Calculated properties

Task: estimate the SCAN result for the lithium palladium silicide LiPdSi₂ (Cmcm, orthorhombic) (remark: doubtful: it includes the strain energy of another functional's geometry).
Answer: formation enthalpy -0.31 eV/atom

Task: estimate the PBEsol result for the strontium copper hafnium oxide SrCuHfO₄ (I4mm, tetragonal).
Answer: formation enthalpy -2.48 eV/atom

Task: estimate the AM05 result for the Cu-Ti compound CuTi (Cmcm, orthorhombic).
Answer: formation enthalpy -0.02 eV/atom
Experiment gives CuTi (P4/nmm) a formation enthalpy of -19.2 kJ/mol (powder, high-temperature calorimetry).

Task: estimate the PBE result for Sb₂TaOsO₈ (I-4, tetragonal).
Answer: formation enthalpy -1.40 eV/atom

Q: What does PBE give for Ba3La2Bi3 (P-4m2)?
A: The formation enthalpy is -0.60 eV/atom.

Q: What does PET-MAD-S 1.6 (machine-learned potential) give for the Pt-Au compound PtAu (R-3m, rhombohedral)?
A: The formation enthalpy is 0.03 eV/atom.

Task: estimate the PBEsol+D3 result for the zinc cadmium telluride ZnCd₅Te₆ (P31m, trigonal) (remark: doubtful: it includes the strain energy of another functional's geometry).
Answer: formation enthalpy -0.32 eV/atom

Task: estimate the LDA result for the gallium indium phosphide GaIn₆P₇ (R3m, rhombohedral) (remark: doubtful: it includes the strain energy of another functional's geometry).
Answer: formation enthalpy -0.23 eV/atom

Q: What does optB88-vdW give for the Mn-Pd-Co compound MnPdCo₂ (P4mm, tetragonal) (remark: doubtful: it includes the strain energy of another functional's geometry)?
A: The formation enthalpy is 0.06 eV/atom.

Task: estimate the PBEsol result for CuInO2 (P3m1).
Answer: formation enthalpy -0.91 eV/atom

Q: What does PBE give for the Y-Mn-Au compound Y₃MnAu₅ (R-3, rhombohedral)?
A: The formation enthalpy is -0.72 eV/atom.

Q: What does PBE+rVV10L give for HfZr2N3 (P21/m) (remark: doubtful: it includes the strain energy of another functional's geometry)?
A: The formation enthalpy is -1.87 eV/atom.

Q: What does PBEsol give for Sn₄S₅Se₂Te (Cm, monoclinic)?
A: The formation enthalpy is -0.35 eV/atom.

Q: What does r²SCAN give for the cesium gold selenide CsAuSe (Cmcm, orthorhombic)?
A: The formation enthalpy is -0.90 eV/atom.

Task: estimate the optB88-vdW result for Zr₅S₇Se₃ (P3m1, trigonal) (remark: doubtful: it includes the strain energy of another functional's geometry).
Answer: formation enthalpy -1.80 eV/atom

Task: estimate the LDA result for W₂S₃Te (P3m1, trigonal) (remark: doubtful: it includes the strain energy of another functional's geometry).
Answer: formation enthalpy -0.75 eV/atom